According to r2SCAN, NbVMo (P3m1) has a phonon-limited basal-plane resistivity at 300 K of 14.02 μΩ-cm, a c-axis electron-phonon resistivity at 300 K of 14.57 μΩ-cm, an EPC constant λ of 0.598 and an electronic MFP λe (T = 300 K) of 4.652 nm.
At the PBEsol level, Ti7MnGe4 (C2/m) (-0.8% biaxial strain in the (001) plane) shows a V/N of 14.9 Å³/atom.
In the lab, In2S3 (R-3c) shows a volume of 21.83 Å³/atom (diffraction). At the r2SCAN level, In2S3 (I4_1md) shows a V/N of 30.8 Å³/atom.
At the PBEsol level, Ta2NbCo6Cu3 (Immm) shows a polycrystalline longitudinal sound velocity of 5.291 km/s, an aggregate shear-wave velocity VS of 2.315 km/s and a Debye temperature from elastic constants of 339.7 K.
At the LDA level, TaNi2 (Immm) shows a heat of formation of -0.37 eV/atom.
At the HSE03 level, TaMoInC (P-6m2) shows a theoretical band gap of 0.00 eV.
According to EAM (force field), CoPdNi4 (P3m1) (+2.4% uniaxial strain along [11-20]) has a lowest zone-centre optic mode frequency (negative when imaginary) of 56.34 1/cm.
At the r2SCAN level, Co2AlSi3 (Pn-3m) shows a heat of formation of -0.40 eV/atom.